- barium sulphate (space group No. 62), using r2SCAN+D4 cell and atomic positions: r²SCAN (remark: of the electrons alone, at long wavelengths) refractive index (RI) 1.66, optical anisotropy Δn 0.0150; vs experimental value: refractive index 1.648 (baryte, at 589.3 nm, birefringent), size of the birefringence 0.012 (barite, at 589 nm, approximate value)
- RbPb<sub>2</sub>Br<sub>5</sub> (space group No. 140): r2SCAN+rVV10 formation energy from the elements -1.32 eV atom⁻¹
- C15 TaCo<sub>2</sub>: rVV10 cell volume per atom 12.9 Å3/atom; vs experimental value: volume 12.59 Å³/atom (diffraction)
- C14 YOs<sub>2</sub> (space group No. 194): HSE06 a 5.227 Å, length of lattice vector c 8.971 Å; vs experimental value: a = 5.307, c = 8.786 Å (MgZn2 type (C14))